## CaIn4Bi2 (C2/m)
PET-OMAD-S (machine-learned potential) results
heat of formation: -0.22 eV/atom

## BaScSiF (P4/nmm), -1.5% biaxial strain parallel to (100)
HISS results
lowest zone-centre optic mode frequency (negative when imaginary): 65.58 cm^-1

## Ni2In3 (P-3m1), +0.8% uniaxial strain along [11-20]
PBEsol results
lowest zone-centre optic mode frequency (negative when imaginary): 110.2 cm^-1

## Ti4Ni4In2BiSb (I-4)
evGW0@r²SCAN results
calculated electronic band gap: 0.81 eV

## KCdSbCl6 (P312), (0001) plane strained biaxially by -3%, remaining dimensions unchanged
r²SCAN results
energy relative to the unstrained structure: 9.791 meV per atom
average of the two in-plane principal stresses (tension taken as positive): -1.808 GPa

## SrMgC4 (Cmmm)
HSE12 results
calculated electronic band gap: 3.68 eV

## Sc2O2BrI (P4mm)
rev-vdW-DF2 results
remark: without LO-TO splitting
highest optical phonon frequency at Γ: 566 cm^-1

## LaCuO2 (P6_3/mmc), +1% biaxial strain parallel to (0001)
PBEsol+D3(BJ) results
atomic volume: 17.6 Å3/atom
experimental value: unstrained LaCuO2 (R-3m): volume = 18.10 Å³/atom (diffraction)

## AsNS2F6 (C2/m), at 1.5 GPa
r²SCAN+D3(BJ) results
atomic volume: 14.4 Å3/atom

## BeLi2Cl4 (I-42m)
HSE06 results
remark: without LO-TO splitting
highest optical phonon frequency at Γ: 551 cm^-1

## ZrAgGa2 (P4/mmm), pressure: 1.5 GPa
r²SCAN results
atomic volume: 17.3 Å3/atom

## Nb8AsP7 (Cmm2), pressure: 12 GPa
rev-vdW-DF2 results
near-Fermi-level density of states (DOS, window half-width ≈ 0.4 eV): 0.241 states/eV per atom